r2SCAN run on Ca2BiTaO6 (I4/m) finished: effective mass of electrons = 0.67 m₀
r2SCAN run on cubic CaSiO₃ perovskite (#221) finished: G_H = 170.8 GPa, Hill Young's modulus E_H = 415.3 GPa, single-crystal elastic constant C11 = 390.9 GPa, single-crystal elastic constant C12 = 170.0 GPa, single-crystal elastic constant C44 = 228.8 GPa
SevenNet-l3i5 (machine-learned potential) run on Ti₂TaNb₂N₅ (#12), +1% biaxial strain in the (010) plane finished: V/N = 11 Å^3/atom
PBEsol run on WC-type MoP finished: V/N = 14 Å^3/atom [measured: volume 14.35 Å³/atom (diffraction)]
PBE run on MoSSe, 2D form, -1% biaxial strain in its plane (remark: doubtful) finished: valence band maximum below the vacuum level = 5.2 eV
PBEsol run on HfZrTi₂Si₄ (#6) finished: enthalpy of formation = -0.9 eV per atom
PBE+D3(BJ) run on Ge₃Si₃N₈ (#174) (remark: doubtful) finished: harmonic mean of the directional hole effective masses = 5.141 m₀
GW (G₀W₀@PBE) run on wurtzite BP finished: calculated VBM–CBM gap = 1.7 eV [measured: BP (adamantine, F-43m): band gap 2.0 eV (300 K)]
PBEsol run on MoN (P63/mmc) finished: V/N = 10 Å^3/atom [measured: MoN (P63mc): volume 10.01 Å³/atom (diffraction)]
PBEsol run on BPO₄ (#154), at 15 GPa finished: mass per unit volume = 3.449 g/cm3, nearest-neighbor distance averaged over all atoms = 1.460 Å, minimum distance from B to any other atom = 1.442 Å [measured: BPO4 (high-pressure trigonal, quartz form, P3121): density 3.069 g/cm³ (X-ray density)]
GLLB-SC run on orthorhombic ZnSnN2 (Pna21) finished: calculated lowest direct bandgap = 0.886 eV
HSE06@PBE run on LaYAl2O6 (Imm2) finished: calculated VBM–CBM gap = 6.0 eV
r2SCAN run on GaAl₄PAs₄ (#160), +2% biaxial strain in the (0001) plane, other dimensions held finished: calculated lowest direct bandgap = 1.602 eV
PET-MAD-S 1.6 (machine-learned potential) run on alpha-Zr (P63/mmc), -3.6% biaxial strain in the (0001) plane, other dimensions held finished: softest optical mode frequency at q = 0 (negative if unstable) = 77.63 cm⁻¹
PET-OMat-S (machine-learned potential) run on Li2SnWO6 (R3) finished: G_H = 88.28 GPa, Hill Young's modulus E_H = 215.9 GPa, single-crystal elastic constant C11 = 233.7 GPa, single-crystal elastic constant C12 = 52.54 GPa, single-crystal elastic constant C13 = 88.67 GPa, single-crystal elastic constant C33 = 246.2 GPa
PBEsol run on LiPd₄Au₂Cd (#47) finished: D(E) averaged from about 0.2 eV below to about 0.2 eV above E_F = 0.409 states/eV per atom
PBE run on Cu6GaBi (P-6m2), +1% biaxial strain in the (0001) plane, other dimensions held (remark: doubtful) finished: strain energy = 1.309 meV atom⁻¹
rev-vdW-DF2 run on CuSnO₂ (#99), +1.5% biaxial strain in the (001) plane finished: lattice parameter along the a axis = 3.907 Å, length of lattice vector c = 4.069 Å, mass per unit volume = 5.726 g/cm3, nearest-neighbor distance averaged over all atoms = 2.051 Å, d_min(Cu–first shell) = 1.978 Å, distance from Cu to its farthest first-shell neighbor = 1.978 Å
r2SCAN+rVV10 run on TaNbAsP (#44), +1.5% biaxial strain in the (001) plane finished: average Fermi velocity = 3.560 10⁵ m/s
r2SCAN run on Ta₃Mo₃N₄ (#99), -0.5% uniaxial strain along [110] finished: V/N = 12 Å^3/atom
rev-vdW-DF2 run on MnNiSb2S6 (C2) finished: D(E) averaged from about 0.2 eV below to about 0.2 eV above E_F = 0.504 states/eV per atom, spin polarization near the Fermi level = 15.66 %, highest spin moment of any atom = 2.449 μ_B
PET-OMat-S (machine-learned potential) run on A15 V₃Sn, +1.5% biaxial strain in the (001) plane, other dimensions held finished: strain energy = 6.299 meV atom⁻¹, mean in-plane normal stress in the tension-positive convention = 4.242 GPa
PBEsol run on SiGe (P-6m2), -1% uniaxial strain along [11-20] finished: calculated lowest direct bandgap = 0.464 eV
SevenNet-l3i5+D3(BJ) (machine-learned potential) run on TaNbV₂O₁₀ (#38), +3% biaxial strain in the (001) plane finished: strain energy = 13.90 meV atom⁻¹, mean in-plane normal stress in the tension-positive convention = 4.590 GPa
PBE run on α-NiS (#194), +2.4% shear strain between [11-20] and [1-100] (remark: without LO-TO splitting) finished: maximum zone-center phonon frequency (no LO-TO splitting) = 274 cm⁻¹ [measured: unstrained NiS (R3m): highest zone-centre phonon 370 cm⁻¹ (Raman)]
LDA run on Sr₃ZrHfTiO₉ (#38), +0.75% biaxial strain in the (100) plane finished: calculated lowest direct bandgap = 2.836 eV
PBEsol run on HfZr₂N₃ (#63), -2% biaxial strain in the (001) plane finished: D(E) averaged from about 0.4 eV below to about 0.4 eV above E_F = 0.294 states/eV per atom, strain energy = 20.97 meV atom⁻¹, mean in-plane normal stress in the tension-positive convention = -14.99 GPa
PBEsol run on Fe₂Co₃Ni₃ (#69), -3% uniaxial strain along [010] finished: lattice parameter along the a axis = 7.032 Å, lattice parameter b = 6.765 Å, length of lattice vector c = 7.078 Å, mass per unit volume = 9.163 g/cm3, nearest-neighbor distance averaged over all atoms = 2.440 Å, d_min(Fe–first shell) = 2.440 Å
HSE06 run on K₂Au₂I₃Cl₃ (#42) finished: calculated VBM–CBM gap = 0.9 eV
PBEsol0 run on Cd₂ZnSSe₂ (#119) finished: calculated VBM–CBM gap = 2.3 eV
MACE-MPA-0 (machine-learned potential) run on Cd₄Hg₂S₃Se₃ (#156) (remark: without LO-TO splitting) finished: maximum zone-center phonon frequency (no LO-TO splitting) = 261 cm⁻¹
PBEsol run on SrPbSn₂O₆ (#121) finished: effective mass of electrons = 0.43 m₀